Calculated properties

C40 vanadium disilicide ((0001) biaxial strain, ε = +2%) was studied in PET-OMAD-S (machine-learned potential), where its volume equals 13 Å³ per atom. Experimentally, unstrained VSi2 (P6422) has a volume of 12.82 Å³/atom (diffraction).

L12 FePd3 (space group Pm-3m) (+0.8% biaxial strain in the (110) plane) was studied in MACE-MPA-0 (machine-learned potential), where its volume equals 15 Å³ per atom.

LaLuO3 (space group Pnma) (+3% uniaxial strain along [010]) was studied in DFT-PBE, where its energy relative to the unstrained cell equals 5.603 meV/atom and its uniaxial stress, positive in tension equals 4.046 GPa.

rhombohedral LaYN₂ (space group R3̄m) was studied in DFT (LDA) (remark: doubtful: it includes the strain energy of another functional's geometry), where its energy relative to the C2/m order equals -12.34 meV/atom.

Within DFT-PBE, rhombohedral ordered Sc₀.₈₇₅In₀.₁₂₅N (space group R3̄m) (+3.38% shear deformation between [0001] and [11̄00]) is found to have a mean distance to the nearest neighbour of 2.230 Å, a shortest distance from In to its first shell of neighbours of 2.253 Å and a longest distance from In to its first shell of neighbours of 2.363 Å.

Within GFN1-xTB (tight binding), 2H-WSSe ((0001) biaxial strain, ε = +2%) is found to have a hole mass (harmonic mean over directions) of 0.622 m_e, an energy relative to the unstrained cell of 9.455 meV/atom and a mean in-plane stress, positive in tension of 4.100 GPa.

CdZnIn4O8 (space group F-43m) (at 20 GPa) was studied in CHGNet 0.3.0 (machine-learned potential), where its volume equals 12 Å³ per atom.

Within DFT-PBE, tetragonal zirconia (+3.6% biaxial strain in (001), no Poisson relaxation) is found to have an energy relative to the unstrained cell of 46.09 meV/atom and a mean in-plane stress, positive in tension of 16.93 GPa.

monoclinic FeCo₂ (space group C2/m) (+0.75% [001] uniaxial strain) was studied in DFT-PBEsol, where its volume equals 11 Å³ per atom.

Within DFT-PBE, trigonal Cd₆Se₅Te (space group P3m1) is found to have a bulk modulus of 42 GPa.

MgCdTe2 (space group I-42d) was studied in DFT (LDA), where its bulk modulus equals 45 GPa.

Within SevenNet-l3i5 (machine-learned potential), cubic Sr₃Ga (space group Fm3̄m) (remark: without LO-TO splitting) is found to have a highest zone-center phonon frequency of 102 cm⁻¹.

Within DFT-PBEsol, monoclinic MgGeO₃ (magnesium metagermanate) (space group C2/m) ((001) biaxial strain, ε = +2%) is found to have a longest distance from Mg to its first shell of neighbours of 2.201 Å and a strain normal to the (001) plane of -0.779 %.

monoclinic YInGa₄N₆ (space group Cm) was studied in GFN1-xTB (tight binding), where its shear modulus (Hill average) equals 30.79 GPa, its Young's modulus (Hill average) equals 83.16 GPa, its Poisson's ratio (Hill average) equals 0.350, its longitudinal speed of sound in a polycrystal equals 4.640 km/s, its transverse speed of sound in a polycrystal equals 2.228 km/s and its elastic Debye temperature equals 320.1 K.

Within DFT-r2SCAN, Heusler Co2MnGa (space group Fm-3m) is found to have an elastic constant C12 of 157.1 GPa, an elastic constant C44 of 157.2 GPa, a largest spin moment on one atom of 2.910 μB, a Poisson's ratio (Hill average) of 0.275, a longitudinal speed of sound in a polycrystal of 6.131 km/s and a transverse speed of sound in a polycrystal of 3.415 km/s. Experimentally, it has an ordered moment of 3 μB (L21, for Mn).

rhombohedral BP (boron phosphide) (space group R3̄m) was studied in DFT-PBE, where its volume equals 12 Å³ per atom. As measured, BP (F-43m) has a volume of 11.77 Å³/atom (diffraction).

monoclinic HfSe₂O₆ (space group P2₁/c) was studied in SevenNet-l3i5 (machine-learned potential), where its bulk modulus equals 32 GPa.

A free-standing 2D crystal of BiSb₅Te₉ (uniaxially strained in-plane by +2%, normal to a shortest lattice vector, remaining dimensions unchanged) was studied in revPBE, where its electron affinity equals 4.4 eV.

hexagonal ordered ScGa₀.₅Al₀.₅O₃ (space group P6̄m2) was studied in mBJ, where its hole mass (harmonic mean over directions) equals 1.447 m_e.

Within DFT (LDA), tetragonal SnSi₅ (space group I4̄m2) is found to have an elastic Debye temperature of 486.8 K.

CaO (calcium oxide) was studied in HSE06@PBE, where its calculated band gap equals 5.6 eV. When it is measured, the band gap is 7.0 eV (NaCl type, approximate value).

rhombohedral BiFeO3 (space group R3c) was studied in PW91, where its net magnetic moment equals 0.0 μB per atom. As measured, BiFeO3 (perovskite) has a saturation moment per atom of 0.01 μB (in a saturating field, 5 K, weak ferromagnetism of canted antiferromagnet, epitaxial film, SQUID magnetometry).

Within DFT-r2SCAN, trigonal ordered Cd₀.₅Zn₀.₅Te (space group P3m1) is found to have a density of 5.634 g/cm³, a mean distance to the nearest neighbour of 2.703 Å, a lattice constant a of 4.463 Å, a lattice constant c of 7.398 Å and a mean distance from the Te site to its 4 nearest neighbours of 2.749 Å.

rhombohedral ordered AlP₀.₆As₀.₄ (space group R3m) was studied in DFT-PBEsol, where its formation energy equals -0.5 eV per atom.

Within DFT-PBEsol, pyrochlore cadmium pyroantimonate (+3% [001] uniaxial strain) is found to have a volume of 13 Å³ per atom.

Within DFT-PBE, trigonal Al₂NP (space group P3m1) is found to have a shear modulus (Hill average) of 56.00 GPa, a Young's modulus (Hill average) of 142.9 GPa, an elastic constant C11 of 175.8 GPa, an elastic constant C12 of 70.12 GPa, an elastic constant C13 of 58.31 GPa and an elastic constant C33 of 236.1 GPa.

perovskite calcium titanate (space group Pnma) ((001) biaxial strain, ε = -1%) was studied in DFT-PBEsol, where its mean electron effective mass equals 0.74 electron masses.

tetragonal YSc₄N₅ (space group I4/m) was studied in PET-MAD-S 1.6 (machine-learned potential), where its volume equals 12 Å³ per atom.

rhombohedral NaMoO₃ (space group R3̄c) ((0001) biaxial strain, ε = -0.5%) was studied in DFT (LDA), where its volume equals 11 Å³ per atom.

Within PW91, tetragonal RhCuAl₄ (space group P4/mmm) (remark: doubtful: it includes the strain energy of another functional's geometry) is found to have a formation energy of -0.4 eV per atom.

tetragonal MgScGaC₂ (space group P4̄m2) was studied in DFT-PBEsol, where its volume equals 14 Å³ per atom.

monoclinic HfSnS₄ (space group C2/m) was studied in rev-vdW-DF2, where its density equals 5.178 g/cm³, its mean distance to the nearest neighbour equals 2.558 Å, its lattice constant a equals 13.23 Å, its lattice constant b equals 3.640 Å, its lattice constant c equals 6.394 Å and its β of the conventional cell equals 117.7 °.